Calculated properties

crystal; symmetry; case; theory; remark; result; experiment
Pt3S2Te3Se; -; sheet; r2SCAN meta-GGA; doubtful; electron affinity 4.55 eV; -
orthorhombic Rh5Mo3; #38; V_Mo⁰ center (site 2 of 3), supercell of 32 atoms; DFT (PBEsol); -; density of states within about 0.4 eV of the Fermi level 0.796 states/eV per atom; -
orthorhombic AlInZnZr; #47; V_In⁰ center, supercell of 32 atoms; BEEF-vdW; -; density of states within about 0.4 eV of the Fermi level 0.311 states/eV per atom; -
monoclinic Sc7Y3; #12; -; DFT (PBEsol); -; density of states within about 0.2 eV of the Fermi level 1.767 states/eV per atom; -
RhCo3N; Pm-3m; -; PBEsol+DMFT; -; "largest lasting moment of a d shell in the paramagnet 0.820 μB; largest instantaneous moment of a d shell 1.643 μB"; -
tetragonal Zn3Zr2Sc; #123; (110) facet, d_slab = 9.3 Å; r2SCAN meta-GGA; -; density of states within about 0.2 eV of the Fermi level 0.881 states/eV per atom; -
trigonal Ti2TaBa3O9; #164; -; SevenNet-0 (machine-learned potential); -; "shear modulus (Hill average) 79.19 GPa; Young's modulus (Hill average) 201.2 GPa; highest zone-centre vibration of the computed cell 646.9 cm⁻¹; energy of mixing from BaTiO3 and BaTaO3 in the Pm-3m structure -44.05 meV/atom; Poisson's ratio (Hill average) 0.270; longitudinal speed of sound in a polycrystal 6.085 km/s"; -
hexagonal MnZr2Hf6; #189; V_Hf⁰ center (14-fold site), 27 atoms per supercell, pure elements as reference; TM; doubtful: it includes the strain energy of another functional's geometry; formation energy 3.05 eV; -
hexagonal Ga3IrY2; #194; (10-10) facet, d_slab = 9.4 Å; HSE06 hybrid DFT; -; theoretical band gap 0.00 eV; -
Ni2ZnAl2; P-3m1; neutral Al vacancy, 30-atom cell, from the pure elements; AM05; doubtful: it includes the strain energy of another functional's geometry; formation energy 3.49 eV; -
β-tungsten disilicide; -; Gd_W center, 1 out of 9; DFT (PBEsol); -; "lattice constant a 4.673 Å; lattice constant c 6.571 Å; mean distance from the doped site to its 10 nearest neighbours 2.705 Å; change in volume per atom 3.569 %"; -
tetragonal ordered NbW0.8Mo0.2; #123; (110) facet, d_slab = 6.8 Å; r2SCAN meta-GGA; doubtful; density of states within about 0.2 eV of the Fermi level 0.950 states/eV per atom; -
chalcopyrite silver indium telluride; -; -; HSE06 hybrid DFT; -; "theoretical widest gap near the Fermi level 1.013 eV; theoretical gap between filled and empty levels 1.013 eV"; band gap 0.96 eV
orthorhombic Ga2Ca2O5; #46; P_O center (6-fold site), 1 out of 20; DFT-LDA; -; "net spin moment of the cell 1.001 μB; largest spin moment on one atom 0.276 μB"; -
double perovskite PtZnLa2O6; -; Se_O center (site 3 of 3), 1 out of 24; r²SCAN+rVV10; -; substitution energy 4.43 eV; -
tetragonal Ga2Co5Mn; #139; (100) facet, d_slab = 4.0 Å; HISS; -; "density of states within about 0.2 eV of the Fermi level 0.235 states/eV per atom; spin polarisation near the Fermi level 42.92 %; largest spin moment on one atom 4.224 μB"; -
rhombohedral SnInI3; #148; V_Sn⁰ center, supercell of 30 atoms; HSE06 hybrid DFT; doubtful; theoretical widest gap near the Fermi level 1.206 eV; -
monoclinic AlCa2GeP; #11; -; r2SCAN meta-GGA; -; "lattice constant a 6.619 Å; lattice constant b 4.223 Å; lattice constant c 8.526 Å; β of the conventional cell 94.50 °"; -
orthorhombic Ga3PAsSb; #31; Pb_Ga center (next to 1 As, 2 P and 1 Sb), 1 out of 12; DFT-LDA; doubtful: it includes the strain energy of another functional's geometry; substitution energy 1.50 eV; -
orthorhombic AlMnSc; #74; -; HSE06 hybrid DFT; -; density of states within about 0.4 eV of the Fermi level 0.656 states/eV per atom; -
tetragonal SnSrLi2Se4; #121; (100) facet, d_slab = 7.0 Å; r²SCAN+SOC; doubtful: it includes the strain energy of another functional's geometry; surface energy 0.34 J/m2; -
tetragonal Pd3La2Ca; #123; Y_La center, 1 out of 8; r²SCAN+D3(BJ)-ATM; -; substitution energy -0.24 eV; -
orthorhombic Ni4CoFe; #25; (110) facet, d_slab = 6.0 Å; r²SCAN+rVV10; -; net magnetic moment 1.32 μB/atom; -
orthorhombic ScGe (scandium monogermanide); #62; Pb_Ge center, doped with 12.5% lead; DFT (PBEsol); -; density of states within about 0.4 eV of the Fermi level 0.520 states/eV per atom; -
triclinic Al7Ag4; #1; V_Ag⁰ center (site 4 of 4), 33-atom supercell, Al-rich conditions; DFT (PBEsol); -; formation energy 0.65 eV; -
rhombohedral Zn3Be2S3Se2; #160; -; HSE06 hybrid DFT; -; "theoretical widest gap near the Fermi level 3.204 eV; theoretical gap between filled and empty levels 3.204 eV"; -
Cs2NaMnH6; P-3m1; neutral Na vacancy, 60-atom cell, from the pure elements; PET-OMat-S (machine-learned potential); -; formation energy 0.68 eV; -
monoclinic Cu7Ni; #10; V_Cu⁰ center (site 4 of 5), 32-atom supercell, Ni-rich conditions; r2SCAN meta-GGA; -; formation energy 1.24 eV; -
AgSi2Bi2As; Cc; -; PET-OMAD-S (machine-learned potential); -; "transverse speed of sound in a polycrystal 1.436 km/s; elastic Debye temperature 159.8 K"; -
triclinic MoHf3C4; #2; B_C center (next to 5 Hf and 1 Mo), 1 out of 16; r2SCAN meta-GGA; -; substitution energy 0.78 eV; -
orthorhombic PdCrAs; #62; (010) facet, d_slab = 3.8 Å; r²SCAN+SOC; -; theoretical band gap 0.00 eV; -
monoclinic Zr5HfP6; #12; Ti_Zr center (site 3 of 3), 1 out of 15; r2SCAN meta-GGA; -; "lattice constant a 6.443 Å; lattice constant b 11.17 Å; lattice constant c 6.466 Å; mean distance from the doped site to its 6 nearest neighbours 2.576 Å; change in volume per atom -0.814 %"; -